DFT results

## Zr2Ni2Sn (Cmmm), -0.75% biaxial strain in the (010) plane
PBEsol results
volume: 17.0 Å³ per atom
experimental value: unstrained Zr2Ni2Sn (P4/mbm): volume = 17.05 Å³/atom (diffraction)